DFT results

[HSE] Sn3SSe5, P substituting for Se (site 4 of 5) in a sheet, 1 in 15 (remark: doubtful): EA = 6.11 eV
[HSE06@PBE] NbNO (I41md), (100) surface, 5.9 Å film: EA = 4.33 eV
[GGA-PBEsol] alpha-cristobalite GeO2 (P41212), (100) surface, 5.0 Å film: EA = 4.85 eV
[PBE+D4] hexagonal InS (No. 187), 2D form, N = 4 layers: EA = 4.78 eV
[revPBE] (11-20)-oriented w-BN surface, 7.6 Å thick film: EA = 2.47 eV [expt.: BN (cubic, F-43m): electron affinity -0.3 eV]
[PBE0@PBE] AlAs, (110) film, about 14 Å thick, with Sb for the outermost As: EA = 3.96 eV
[PBE+D3(BJ)] monoclinic SnHfS4 (No. 12), 2D form, N = 3 layers: EA = 6.28 eV
[rev-vdW-DF2] H2NiO2 (P-3m1), sheet, 2 layers: EA = 1.76 eV
[HSE06@PBE] SiO2 (Cc), (010) surface, 8.8 Å film: EA = 4.41 eV [expt.: SiO2 (amorphous): electron affinity 0.9 eV (298 K)]
[MS2] monoclinic ordered GeS0.5Se0.5 (No. 11), 2D form, N = 2 layers: EA = 3.47 eV
[HSE] Sb2SeTe2, 2D form (remark: doubtful): EA = 4.24 eV
[optB86b-vdW] monoclinic ordered MoS0.5Se1.5 (No. 11), 2D form, N = 2 layers: EA = 4.42 eV
[HSE06@PBE] GaAlN2 (P3m1), (11-20) surface, 9.5 Å film: EA = 3.23 eV
[r²SCAN] orthorhombic GeS, 2D form, N = 3 layers: EA = 3.54 eV [expt.: GeS (Pnma): electron affinity 4.11 eV (photoemission ionisation energy minus band gap)]
[r²SCAN] (110)-oriented tetragonal Sn4PbSeTe4 surface (No. 107), 12.8 Å thick film: EA = 3.63 eV
[GGA-PBE] orthorhombic ZnSiN2 (Pna21), (100) surface, 7.9 Å film: EA = 3.56 eV
[GGA-PBE] (11-20)-oriented trigonal ordered Sn0.25Ge0.75 surface (No. 156), 4.2 Å film with H-terminated surfaces: EA = 2.80 eV
[PBE0@PBE] TeSe5 (C2), (100) surface, 5.3 Å film: EA = 4.98 eV
[HSEsol] 1T-SnSe2 (No. 164), 2D form, N = 2 layers: EA = 5.25 eV [expt.: SnSe2 (P-3m1): electron affinity 5.18 eV (n-type)]
[GGA-PBE] (010)-oriented orthorhombic Sn3PbO8 surface (No. 65), 6.9 Å thick film: EA = 7.00 eV
[HSE06@PBE] WSTe (P-3m1), sheet, 5 layers (remark: doubtful): EA = 4.46 eV
[r²SCAN+rVV10] 2H-WS2 (P63/mmc), sheet, 1 layer: EA = 3.95 eV [expt.: WS2 (R3m): electron affinity 3.62 eV (film, 1 layer, inverse photoemission with UPS)]
[DFT-LDA] orthorhombic PbBr2 (No. 64), 2D form, 1 monolayer: EA = 4.29 eV
[GGA-PBEsol] (10-10)-oriented wurtzite HgTe surface, 12.0 Å thick film: EA = 4.46 eV [expt.: HgTe (F-43m): electron affinity 5.5 eV]
[HSEsol] (110)-oriented orthorhombic ordered HgSe0.5Te0.5 surface (No. 26), 3.9 Å thick film: EA = 4.08 eV
[HSEsol] (110)-oriented α-InCuSe2 surface, 4.1 Å thick film: EA = 3.81 eV [expt.: InCuSe2 (chalcopyrite, I-42d): electron affinity 4.58 eV (300 K)]
[HSE06@PBE] Cs2InAlBr4Cl2 (I4/mmm), (100) surface, 7.9 Å film (remark: doubtful: the cells may differ in a second way, such as a distortion that only some of them made, so their differences needn't come from the stated change): EA = 2.15 eV
[GGA-PBEsol] (11-20)-oriented hexagonal ordered Mg0.75Zn0.25S surface (No. 187), 6.3 Å thick film: EA = 3.42 eV
[r²SCAN] Ga5As2Sb3 (Imm2), (100) surface, 6.3 Å film: EA = 4.60 eV
[GGA-PBE] (001)-oriented baddeleyite-type TaNO surface, 7.7 Å thick film: EA = 4.92 eV
[r²SCAN] (11-20)-oriented trigonal YLaO3 surface (No. 156), 7.6 Å thick film: EA = 0.96 eV
[DFT-LDA] rhombohedral ordered InSe0.5S0.5 (No. 160), 2D form, 1 monolayer (remark: doubtful): EA = 4.88 eV